Simulation summary

Calculations on Ru6Al5Ge (Cmmm) with DFT-r2SCAN yield a theoretical band gap Eg of 0.0 eV.
With PET-MAD-S 1.6 (machine-learned potential), we obtain for AlSiSb (P3m1) a cell volume per atom of 26 Å³/atom.
With DFT-HSE06, we obtain for intermetallic NbMo₅ (C2/m) a cell volume per atom of 16 Å³/atom.
Calculations on uranium copper nickel phosphide (U₂CuNiP₄) (P4̄m2) (1/1 superlattice) with PBEsol+SOC yield a density of states N(E) averaged over approximately EF ± 0.4 eV of 1.258 states/eV per atom, a largest single-site spin moment (m_max) of 1.222 μ_B and a magnitude of the largest atomic orbital magnetic moment of 1.492 μ_B.
Calculations on CdZnSb₂P₂ (Pm) (1/1 superlattice) with DFT (LDA) yield a density of states N(E) averaged over approximately EF ± 0.4 eV of 0.330 states/eV per atom.
With DFT-HSE06, we obtain for InGaBiAs (P-4m2) (2 + 2 superlattice) (remark: doubtful: it includes the strain energy of another functional's geometry) an E_form of -0.2 eV atom⁻¹.
With DFT-PBEsol, we obtain for In₂Cu₂PtPdZr₂ (P4̄m2) (1/1 superlattice) a cell volume per atom of 17 Å³/atom.
With DFT-r2SCAN, we obtain for MnCo (Cmcm) a theoretical band gap Eg of 0.0 eV.
With r²SCAN+rVV10, we obtain for TiS (P63/mmc) a cell volume per atom of 15 Å³/atom. In the lab, it shows a volume of 15.18 Å³/atom (diffraction).
Calculations on intermetallic MgNbFe₂ (Fm3̄m) with PBEsol+DMFT yield a largest persistent d-electron local moment in the paramagnet of 0.436 μ_B, an instantaneous d-shell moment (maximum over sites) of 1.761 μ_B and a quasiparticle mass renormalisation of 1.541.
Calculations on barium lanthanum lutetium oxide (BaLaLuO₂) (P4/mmm) (1/1 superlattice) with BLYP yield a theoretical band gap Eg of 0.0 eV.
Calculations on magnesium titanium trioxide (MgTiO₃) (Cmcm) with DFT-PBEsol yield a theoretical band gap Eg of 2.0 eV. In experiments on MgTiO3 (R-3), the band gap is 3.7 eV (298 K).
Calculations on hafnium titanium nitride (HfTi₂N) (Cmc2₁) with BEEF-vdW yield an E_form of -0.9 eV atom⁻¹.
Calculations on a 2D slab of SnAt₂ with DFT-HSE06 yield a theoretical direct gap Eg,dir of 2.616 eV.
Calculations on copper nickel oxide (CuNiO₂) (Pmmm) (1/1 superlattice) with MACE-MPA-0 (machine-learned potential) (remark: doubtful: it relaxed to a cell whose proportions differ from the given one's by over 8%) yield a bulk elastic modulus of 127 GPa.
Calculations on hexagonal lutetium(III) oxide with DFT-r2SCAN yield a theoretical band gap Eg of 4.5 eV. As measured, Lu2O3 (cubic, Ia-3) has a band gap of 5.8 eV.